First-principles data

With PBEsol, we obtain for Ti2CrAg2 in I4/mmm (at p = 7.5 GPa) a crystallographic density Dx of 7.801 g/cm3, a mean distance to the closest neighbouring atom of 2.737 Å and an avg. NN distance at the Ti site (12 neighbors) of 2.803 Å.
With optB86b-vdW, we obtain for RuFeAl2 in P4/mmm (remark: doubtful: it includes the strain energy of another functional's geometry) an enthalpy of formation of -0.48 eV/atom.
Calculations on AgAu2Sn in Pmm2 with r2SCAN yield an a of 4.896 Å, a c lattice constant of 5.264 Å, a crystallographic density Dx of 13.56 g/cm3, a mean distance to the closest neighbouring atom of 2.928 Å and a largest Ag–ligand distance in the first coordination shell of 3.034 Å.
With LDA, we obtain for AgCu5Sn2 in Pm (uniaxially strained by +0.75% along [100]) a cell volume per atom of 14.2 Å³/atom.
With Stillinger-Weber (force field), we obtain for a freestanding sheet of WMoSe4 (+1% in-plane biaxial strain) a strain energy per atom of 2.919 meV/atom and an average in-plane stress (tensile positive) of 1.424 N/m.
With PBE+SOC, we obtain for Zn3SeTe2 in P-3m1 a density of states within about 0.2 eV of the Fermi energy of 0.379 states/eV per atom.
With PET-MAD-S 1.6+D3(BJ) (machine-learned potential), we obtain for SrV2O6 in Fm-3m a lowest Γ-point phonon frequency excluding acoustic modes (imaginary reported as negative) of -438.1 cm-1.
With PBE, we obtain for Pb2GeSi5 in Cm (at the lattice parameters of Sn2GeSi5) a mean distance to the closest neighbouring atom of 2.454 Å and an avg. NN distance at the Pb site (4 neighbors) of 2.674 Å.
With r2SCAN+rVV10, we obtain for NbW3 in Ama2 a density of states within about 0.2 eV of the Fermi energy of 0.623 states/eV per atom.
Calculations on SnTeO4 in Cmmm with LDA yield a cell volume per atom of 13.1 Å³/atom.
With PBE, we obtain for Mg2Zn2S3Se in Amm2 ((100) in-plane biaxial strain of +1%) an a of 3.949 Å, a length of lattice vector b of 8.069 Å, a c lattice constant of 11.43 Å, a crystallographic density Dx of 3.234 g/cm3, a mean distance to the closest neighbouring atom of 2.423 Å and a minimum first-shell distance around S of 2.392 Å.
With PBE, we obtain for Zr3BC2 in I4/mmm (at p = 16 GPa) a density of states within about 0.2 eV of the Fermi energy of 0.264 states/eV per atom.
With LAK, we obtain for epsilon-FeSi in P213 (+1% biaxial strain in the (111) plane, other dimensions held) (remark: doubtful: the k-points may have missed a band edge, or a crossing of bands) a calculated direct band gap of 0.601 eV. Experimentally, unstrained FeSi (cubic FeSi (B20), P213) has a smallest direct gap of 0.07 eV (single crystal, 7 K, spectroscopic ellipsometry).
Calculations on Si5C2Ge3 in I-4m2 ((001) in-plane biaxial strain of +2%) with PET-OMAD-S (machine-learned potential) yield a strain energy per atom of 7.651 meV/atom and a mean in-plane stress σ∥ (positive = tensile) of 3.641 GPa.
Calculations on Ni2AgSn in F-43m with LDA yield an enthalpy of formation of 0.07 eV/atom.
With MACE-MPA-0 (machine-learned potential), we obtain for Sc2GaN3 in Immm a G_Hill of 114.2 GPa and an E_Hill of 286.8 GPa.
Calculations on TiTaNbRu9 in P4mm with MACE-MPA-0 (machine-learned potential) yield a lowest Γ-point phonon frequency excluding acoustic modes (imaginary reported as negative) of 54.10 cm-1.
With HSE06@PBE, we obtain for CsKF2 in P4/mmm (at the lattice parameters of CsRbF2) a calculated direct band gap of 6.943 eV.
With LDA, we obtain for WP in P-6m2 a single-crystal elastic constant C13 of 192.5 GPa, a single-crystal elastic constant C33 of 562.4 GPa, a single-crystal elastic constant C44 of 194.7 GPa, a Poisson's ratio (Hill) of 0.255, a polycrystalline longitudinal elastic wave velocity vl of 6.128 km s⁻¹ and an aggregate shear-wave velocity VS of 3.514 km s⁻¹.
Calculations on 1T-TiSe2 in P-3m1 with PBE+D3(BJ) yield an a of 3.481 Å, a c lattice constant of 5.850 Å, a crystallographic density Dx of 5.568 g/cm3, a mean distance to the closest neighbouring atom of 2.541 Å, a minimum first-shell distance around Ti of 2.541 Å and a largest Ti–ligand distance in the first coordination shell of 2.541 Å. As measured, TiSe2 (P-3m1) has a = 3.54, c = 6.01 Å (1T) and a density of 5.26 g/cm³ (hexagonal).
Calculations on InBi in P4/nmm (uniaxially strained by -1.2% along [001]) with PBEsol+SOC yield a Fermi-surface average of vF of 4.831 10⁵ m/s.
With PBE, we obtain for Nb2PAs in P-6m2 a crystallographic density Dx of 7.216 g/cm3, a mean distance to the closest neighbouring atom of 2.568 Å, an a of 3.347 Å, a c lattice constant of 6.917 Å and an avg. NN distance at the Nb site (8 neighbors) of 2.777 Å.
With PET-MAD-S 1.6 (machine-learned potential), we obtain for wurtzite BP (at p = 7.5 GPa) (remark: without LO-TO splitting) a top zone-centre optical mode of 848 cm-1. As measured, BP (zinc blende, F-43m) at ambient pressure has a highest zone-centre phonon of 794 cm⁻¹ (300 K, Raman scattering).
With RPBE, we obtain for Pt2GeSi in Pmc2_1 a density of states within about 0.2 eV of the Fermi energy of 0.239 states/eV per atom.
Calculations on Hf3CN2 in Cmmm with PET-OMat-S (machine-learned potential) yield a G_Hill of 163.5 GPa, an E_Hill of 402.8 GPa, a largest normal-mode wavenumber at the simulation cell's Brillouin-zone center of 603.0 cm-1, an energy relative to the I4/mmm ordering of 0.020 meV/atom, a Poisson's ratio (Hill) of 0.232 and a polycrystalline longitudinal elastic wave velocity vl of 5.929 km s⁻¹.
Calculations on SnZrSe4 in I-4 (+3% biaxial strain in the (001) plane) with PBE yield a directional harmonic mean hole mass ⟨1/mh*⟩⁻¹ of 1.035 m₀, a strain energy per atom of 0.876 meV/atom and a mean in-plane stress σ∥ (positive = tensile) of 0.207 GPa.
Calculations on WMoS2Te2 in P3m1 (uniaxially strained by -1.6% along [1-100]) with rev-vdW-DF2 yield a strain energy per atom of 3.087 meV/atom and a σ_uniaxial (tensile > 0) of -2.792 GPa.
With MACE-MPA-0 (machine-learned potential), we obtain for InGa2AlP4 in Amm2 (-3% equibiaxial strain in (100), other strain components zero) a strain energy per atom of 24.95 meV/atom and a mean in-plane stress σ∥ (positive = tensile) of -6.241 GPa.
Calculations on Cr2CoTl in Fm-3m with PBE yield an enthalpy of formation of 0.67 eV/atom.
Calculations on TaW in Cmmm ((100) in-plane biaxial strain of -2.4%) with EAM (force field) yield a lowest Γ-point phonon frequency excluding acoustic modes (imaginary reported as negative) of 104.1 cm-1.
With r2SCAN, we obtain for BaSrHfTiO6 in F-43m a lowest Γ-point phonon frequency excluding acoustic modes (imaginary reported as negative) of -51.18 cm-1.
With HSE06@PBE, we obtain for Sn8S3Se3Te2 in Pm (uniaxially strained by +3% along [100]) a calculated direct band gap of 1.054 eV.